Computed values

- Al1 Mn1 Nb1 Ni1 (space group No. 216): r²SCAN V/N 13.2 Å^3/atom
- Al5 Cu2 Ir2 Ni1 (space group No. 8), biaxially strained by +3% in the (010) plane, cell otherwise fixed: r²SCAN average DOS within approximately ±0.2 eV of the Fermi level 0.350 states/eV per atom, strain energy per atom 20.95 meV/atom, average in-plane stress (σ_xx + σ_yy)/2 (tensile > 0) 7.666 GPa
- C3H5N3O8 (space group No. 36): HISS theoretical band gap 6.32 eV
- carbon dioxide (space group No. 136), at p = 1.5 GPa: PBEsol+D3 V/N 12.3 Å^3/atom [measured: CO2 (Pa-3) at ambient pressure: volume 14.82 Å³/atom (150 K, diffraction)]
- Au1 Rh1 Se2 (space group No. 194): r²SCAN theoretical band gap 0.33 eV
- CuFeBr2I2 (space group P1), -1% biaxial strain in the (010) plane: r²SCAN maximum site-projected spin moment 3.724 Bohr magnetons, strain energy per atom 0.494 meV/atom, average in-plane stress (σ_xx + σ_yy)/2 (tensile > 0) -0.235 GPa
- VOF2 (space group Imm2), spins parallel: rev-vdW-DF2 cell length a 3.028 Å, cell length b 8.524 Å, lattice parameter c 3.737 Å, crystallographic density D_x 3.614 g/cm³, average nearest-neighbour interatomic distance 1.801 Å [measured: VOF2 (phase not stated): density 3.396 g/cm³ (293 K, pycnometry)]
- CsRbLa2O4 (space group P-6m2), -2% uniaxial strain along [1-100]: SevenNet-l3i5 (machine-learned potential) strain energy per atom 2.958 meV/atom, axial stress under uniaxial loading (tensile positive) -2.263 GPa